Simulation summary

crystal, symmetry, system, method, result, observed
InLaMg2Si, "I4mm, #107", -, PET-MAD-S 1.6 (machine-learned potential), average volume per atom 23.7 Å^3/atom, -
CuAlSe2, Pmn21, -, DFT (PBEsol), K_0 67 GPa, "CuAlSe2 (chalcopyrite, I-42d): bulk modulus 84 GPa"
Cu3IrSc4, "P4/mmm, #123", -, DFT (r2SCAN), E_form -0.50 eV atom⁻¹, -
LaSeBr, "Pnma, #62", -, hybrid DFT (HSE06), calculated electronic band gap 2.28 eV, -
Al8Ta2W, "C2/m, #12", -3% uniaxial strain along [001], optB88-vdW, density of states within about 0.4 eV of the Fermi energy 0.394 states/eV per atom, -
InCdLiSe3, "Cm, #8", -, hybrid DFT (HSE06), lattice constant a 14.11 Å; cell length b 4.237 Å; c lattice constant 6.027 Å; mass density 4.799 g/cm^3; average nearest-neighbor distance ⟨d_NN⟩ 2.562 Å; conventional unit-cell parameter β 115.2 deg, -
CoCs2F6, "Fm-3m, #225", -, DFT (r2SCAN), average volume per atom 19.6 Å^3/atom, volume 19.68 Å³/atom (diffraction)
Cu6SnGe, P4/mmm, -, DFT (LDA), density of states within about 0.2 eV of the Fermi energy 0.324 states/eV per atom, -
AuScSr2O6, "Fm-3m, #225", -, DD-r2SCANH, calculated electronic band gap 3.38 eV, -
BiLuO4, "P21/c, #14", -0.5% uniaxial strain along [001], DFT (r2SCAN), average volume per atom 13.0 Å^3/atom, -
GaCrVC, "P-3m1, #164", -, DFT (r2SCAN), lowest zone-center optical phonon frequency (negative if imaginary) 101.8 cm⁻¹, -
PbGe3C2, P3m1, -1.5% biaxial strain in the (11-20) plane, MS0, average volume per atom 17.3 Å^3/atom, -